Computed values

Ta2CrS6 (C2/m, No. 12), 2D sheet, thickness of 2 layers by r2SCAN+D3(BJ) => work function 5.34 eV
CoNiCuAl3 (P4mm, No. 99), Au-for-Ni substitution (Au(Ni)), site fraction 1/4 by PBEsol+DMFT => largest screened d-shell local moment in the paramagnetic phase 0.327 Bohr magnetons, largest instantaneous d-shell magnetic moment 1.359 Bohr magnetons
NbW3 (Immm, No. 71) by MACE-MPA-0 (machine-learned potential) => formation energy -0.05 eV/atom
Sr2Pd4Sn3As (P-4m2, No. 115), Ni-for-Pd substitution (Ni(Pd)) (site 3 of 3), site fraction 1/16 by BEEF-vdW => density of states N(E) averaged over approximately EF ± 0.4 eV 0.499 states/eV per atom
SrMgLaIn (F-43m, No. 216) by hybrid DFT (HSE06) => density of states N(E) averaged over approximately EF ± 0.2 eV 0.522 states/eV per atom, mean carrier speed at the Fermi energy 4.062 10⁵ m/s
YRuGa (P-6m2, No. 187), neutral Ga-on-Y antisite defect (Ga(Y)), 36-atom host supercell by hybrid DFT (HSE06) => density of states N(E) averaged over approximately EF ± 0.4 eV 0.455 states/eV per atom
Cs2NbCl4I2 (I4/mmm, No. 139) by r2SCAN-L => density of states N(E) averaged over approximately EF ± 0.2 eV 1.188 states/eV per atom
V5GaAl2, (100) film, about 9 Å thick ({110} on the underlying tetragonal axes) by DFT (LDA) => work function 4.70 eV
L12-ordered Fe3Pt, Cu-for-Fe substitution (Cu(Fe)), site fraction 1/24 by vdW-DF2 (remark: doubtful: it includes the strain energy of another functional's geometry) => ΔE_sub 0.09 eV
Sc5SiS4 (I4/m) by DFT-PBEsol => density of states N(E) averaged over approximately EF ± 0.4 eV 0.410 states/eV per atom
UPAs (P4/nmm, No. 129) by DFT-PBEsol => density of states N(E) averaged over approximately EF ± 0.2 eV 1.460 states/eV per atom, spin polarization near the Fermi level 68.52 %, maximum site-projected spin moment 1.203 Bohr magnetons
Ni2CuAl2 (R3m, No. 160), neutral Al vacancy (V(Al)) (next to 6 Al, 3 Cu and 3 Ni), 35-atom host supercell by hybrid DFT (HSE06) => density of states N(E) averaged over approximately EF ± 0.4 eV 0.350 states/eV per atom
BaSrPdAg (F-43m), neutral Ag vacancy, 32-atom cell, from the pure elements by DFT-PBEsol => formation energy E_f 0.31 eV
MgZnSn (Cmc21), Ga substituting for Zn, 1 in 8 by DFT (r2SCAN) => ΔE_sub 0.28 eV
(0001)-oriented RhCo3 surface (P63/mmc, No. 194), t_film = 8.1 Å by DFT (r2SCAN) => total magnetic moment per atom 1.70 μB/atom
(110)-oriented ScAgCuIn surface (F-43m, No. 216), t_film = 11.5 Å by DFT (r2SCAN) => work function 4.18 eV
Ni (Fm-3m), Re substituting for Ni, 1 in 27 by DFT-PBEsol => ΔE_sub 0.07 eV
Zr2PtGe2 (C2/m, No. 12) by DFT (r2SCAN) => mean separation ⟨d⟩ between zirconium and its 8 closest neighbors 2.927 Å
SnSiTe3 (P-1, No. 2), Sb-for-Te substitution (Sb(Te)) (site 2 of 3), site fraction 1/18 by DFT (r2SCAN) (remark: doubtful) => ΔE_sub 1.17 eV
α-Si3N4 (P31c, No. 159) by r2SCAN+D3(BJ)-ATM (remark: doubtful: it includes the strain energy of another functional's geometry) => formation energy -1.32 eV/atom; vs measured: formation enthalpy -828.7 kJ/mol (powder, 298.15 K, fluorine combustion calorimetry)
InGaNAs (Pmm2, No. 25), neutral N vacancy (V(N)), 32-atom host supercell by hybrid DFT (HSE06) => density of states N(E) averaged over approximately EF ± 0.4 eV 0.146 states/eV per atom
FrTl3I4 (Cmmm, No. 65), Pb-for-Tl substitution (Pb(Tl)) (site 1 of 2), site fraction 1/12 by DFT (r2SCAN) => a-axis lattice constant 10.39 Å, unit cell dimension b 14.56 Å, c 5.068 Å, avg. dopant–NN distance (6 neighbors) 3.304 Å, per-atom volume change ΔV/V0 -0.776 %
HfPt2Ni (P4/mmm, No. 123), Au-for-Ni substitution (Au(Ni)), 25% Au substitution by DFT (r2SCAN) => density of states N(E) averaged over approximately EF ± 0.4 eV 0.463 states/eV per atom
TaMoN (P4/nmm, No. 129), Sb-for-Mo substitution (Sb(Mo)), 25% Sb substitution by DFT (r2SCAN) => a-axis lattice constant 3.010 Å, c 8.650 Å, mean shortest interatomic distance from the doping site 2.773 Å, per-atom volume change ΔV/V0 5.930 %
KNa2VO4, (100)-oriented film, slab thickness of about 14 Å, surface indexed in the ordered cell by DFT-PBEsol => CBM depth below vacuum 2.70 eV
Mg2Pd8Zn (P4/mmm, No. 123), Li-for-Pd substitution (Li(Pd)) (site 1 of 3), site fraction 1/32 by DFT (r2SCAN) => a-axis lattice constant 3.971 Å, c 10.81 Å, avg. dopant–NN distance (12 neighbors) 2.760 Å, per-atom volume change ΔV/V0 -0.223 %
NaAuS2O8 (P21/c, No. 14), neutral O vacancy (V(O)) (site 1 of 4), 48-atom cell, chemical potentials of the pure elements by DFT-PBEsol => formation energy E_f 2.34 eV
W2N3, C substituting for N (3-fold site) in a sheet, 1 in 21 by HISS (remark: doubtful) => work function 7.77 eV
BaSr3Ni2O8 (Amm2) by DFT-PBEsol => mean separation ⟨d⟩ between strontium and its 9 closest neighbors 2.628 Å
In2Al2NAs3 (Amm2), neutral Al vacancy, 32-atom cell by DFT (r2SCAN) => maximum atomic displacement in the host lattice 0.511 Å
TaNbCo (Fmmm), (110) surface, 8.5 Å film by HSE12 => calculated band gap 0.00 eV
HfZr3Sb2P2 (P3m1), Br substituting for P (next to 3 Hf and 3 Zr), 1 in 8 by DFT (r2SCAN) => ΔE_sub 2.76 eV